Simulation summary

Within AM05, monoclinic potassium chlorate is found to have an average volume per atom of 18.7 Å^3/atom. Experimentally, it has a volume of 17.05 Å³/atom (diffraction).

KTP-type potassium titanyl arsenate was studied in r²SCANh, where its average volume per atom equals 14.5 Å^3/atom. As measured, it has a volume of 14.43 Å³/atom (293 K, diffraction).

Within optB86b-vdW, niningerite (magnesium sulfide) is found to have an average volume per atom of 17.6 Å^3/atom. Measurements on it find a volume of 17.61 Å³/atom (diffraction).

rhombohedral titanium trifluoride was studied in r²SCAN+rVV10, where its average volume per atom equals 13.0 Å^3/atom. In the lab, it shows a volume of 14.53 Å³/atom (diffraction).

Within revPBE, PbRh (#191) is found to have a ΔHf of -0.06 eV per atom. When PbRh (P6/mmm) is measured, the formation enthalpy is -33 kJ/mol (high-temperature direct synthesis calorimetry).

B1 hafnium nitride was studied in revTPSS, where its bulk modulus B equals 286 GPa. In the lab, it shows a bulk modulus of 306 GPa (rock salt, from single-crystal elastic constants).

rhodium triarsenide (#204) was studied in HSEsol, where its average volume per atom equals 18.5 Å^3/atom. Experiment gives RhAs3 (Im-3) a volume of 18.86 Å³/atom (diffraction).

Within HSEsol, Ca2ZnSi2O7 (P-421m) is found to have a theoretical energy band gap of 5.87 eV.

lithium tetraborate (#110) was studied in B3LYP, where its average volume per atom equals 9.5 Å^3/atom. Measurements on it find a volume of 8.85 Å³/atom (diffraction).

Within r²SCAN+D3, C15 ZrCr2 (Fd-3m) is found to have a bulk modulus B of 73 GPa. When ZrCr2 (Fd-3m) is measured, the bulk modulus is 162 GPa (C15).

CeRh3 (#221) was studied in hybrid DFT (HSE06), where its unit-cell parameter a equals 4.006 Å. Experimentally, it has a = 4.023 Å (Cu3Au type).

AgK2S4V (#70) was studied in B3LYP, where its average volume per atom equals 28.7 Å^3/atom. In experiments on it, the volume is 26.18 Å³/atom (diffraction).

malayaite (CaO5SiSn) was studied in DFT (r2SCAN), where its static relative permittivity equals 17.8. When it is measured, the static permittivity is 11.4 (polycrystal, microwave dielectric measurement).

Within r²SCAN+rVV10, η-TiNi3 (P63/mmc) is found to have a c33 of 414 GPa, a c44 of 95.4 GPa and a c66 of 114 GPa.

BiMn2O5 (#55) was studied in PBE+U, where its bulk modulus B equals 123 GPa. Experimentally, BiMn2O5 (Pbam) has a bulk modulus of 138 GPa (synchrotron powder XRD in diamond anvil cell).

ErCl3 (C2/m) was studied in MS2, where its average volume per atom equals 32.0 Å^3/atom.

B2 cesium bromide was studied in BLYP, where its compressional wave velocity vp equals 2.05 km/s, its S-wave velocity VS equals 1.08 km/s and its Debye characteristic temperature equals 94.9 K. In the lab, it shows a longitudinal speed of sound of 2.464 km/s (CsCl structure, polycrystal, derived from elastic constants and density, VRH average), a transverse speed of sound of 1.408 km/s (CsCl type, single crystal, 298 K, Hill average of single-crystal constants, ultrasonic pulse) and a Debye temperature of 149 K (CsCl structure, 298 K, from elastic constants, from room-temperature elastic constants).

dolomite (calcium magnesium carbonate) was studied in r²SCAN+rVV10, where its modulus of elasticity in shear (isotropic) equals 48.8 GPa, its effective isotropic Young modulus Y equals 127 GPa, its ν (polycrystalline) equals 0.296, its c11 equals 220 GPa, its c12 equals 75.1 GPa and its c13 equals 66.1 GPa. When CaMg(CO3)2 (R-3) is measured, the shear modulus is 45 GPa (dolomite, isotropic polycrystalline average), the Young's modulus is 116.6 GPa (dolomite), the Poisson's ratio is 0.3 (dolomite, isotropic polycrystalline average), the C11 is 205 GPa (ultrasonic), the C12 is 69 GPa (Brillouin scattering) and the C13 is 57.4 GPa (dolomite, 298 K).

Within B3LYP, BST50 (#225) (structure from r2SCAN relaxation) is found to have a theoretical smallest valence-to-conduction band separation at the same k-point of 3.59 eV. When BaSrTi2O6 (alloy, Pm-3m) is measured, the smallest direct gap is 3.96 eV (film, optical transmittance).

cubic Laves phase Rh2Y was studied in LAK, where its unit-cell parameter a equals 7.624 Å. Measurements on Rh2Y (Fd-3m) find a = 7.489 Å (C15 (MgCu2 type)).

Within r²SCAN+D4, Heusler MnRu2Si is found to have a Mn spin magnetic moment ms of 3.27 Bohr magnetons.

orthorhombic copper germanate was studied in r²SCAN+rVV10, where its cohesive energy per atom equals 4.75 eV per atom.

Within optB88-vdW, HgCr2S4 (Fd-3m) is found to have a Cr spin magnetic moment ms of 2.72 Bohr magnetons. In experiments on it, the ordered moment is 2.71 μB (for Cr, 4.2 K).

fluorite-type SrCl2 (Fm-3m) was studied in PBE+D3, where its high-frequency dielectric constant equals 2.93. As measured, it has an electronic permittivity of 2.72 (fluorite).